DFT results

When TiAg2Al (Fm-3m) is calculated with AM05, the E_f is -0.13 eV per atom.
When Ag2UO4 (Cmmm) is calculated with r2SCAN, the average electron effective mass is 4.82 mₑ.
When Zr2Ge (P4/nmm) is calculated with WC, the density of states within about 0.2 eV of the Fermi energy is 0.662 states/eV per atom.
We ran MS1 on NbRh2Fe (P4/mmm) (remark: doubtful: it includes the strain energy of another functional's geometry) and found that its E_f is -0.31 eV per atom.
When Zr8MnNi (C2/m) (+0.75% uniaxial strain along [010]) is calculated with r2SCAN, the average volume per atom is 20.5 A^3/atom.
When LaZn2GeO (Cmcm) is calculated with r2SCAN, the mass density is 6.944 g/cm³, the mean nearest-neighbor separation is 2.301 Å, the a-axis length is 3.931 Å, the lattice constant b is 11.19 Å, the unit cell dimension c is 7.789 Å and the avg. NN distance at the O site (2 neighbors) is 2.049 Å.
We ran MACE-MPA-0 (machine-learned potential) on Sc3MnPd4 (P4/mmm) and found that its E_f is -0.61 eV per atom.
When hexagonal WC (P-6m2) (-2.4% uniaxial strain along [1-100]) is calculated with PBEsol, the average volume per atom is 10.2 A^3/atom. Experimentally, unstrained WC (P-6m2) has a volume of 10.38 Å³/atom (300 K, diffraction).
When Sr4Zn (I4/mmm) (-1.2% biaxial strain in the (100) plane) is calculated with r2SCAN, the density of states within about 0.2 eV of the Fermi energy is 0.945 states/eV per atom, the strain-induced change in total energy is 1.733 meV per atom and the mean in-plane stress σ∥ (positive = tensile) is -0.539 GPa.
We ran r2SCAN on Ta3Mo5 (Imm2) (at 2 GPa) and found that its density of states within about 0.2 eV of the Fermi energy is 0.470 states/eV per atom.
We ran r2SCAN on Fe5Co2Ni5 (C2/m) and found that its E_f is -0.07 eV per atom.
When MnAu6Ag2 (C2/m) (+2.4% biaxial strain in the (100) plane) is calculated with r²SCAN+rVV10, the magnetic moment per atom is 0.50 μ_B/atom.
When Cu7Al (I4/mmm) is calculated with LDA, the density of states within about 0.2 eV of the Fermi energy is 0.288 states/eV per atom.
We ran mBEEF on LiIr2NaO6 (R3) and found that its density of states within about 0.2 eV of the Fermi energy is 0.544 states/eV per atom.
We ran r²SCAN+D3(BJ) on C10H12Br2CuN4O2 (P-1) (at 4 GPa) and found that its maximum site-projected spin moment is 0.551 μ_B.
When Mg2Sn5ZnO8 (P4mm) is calculated with HSE06, the calculated bandgap energy is 1.38 eV.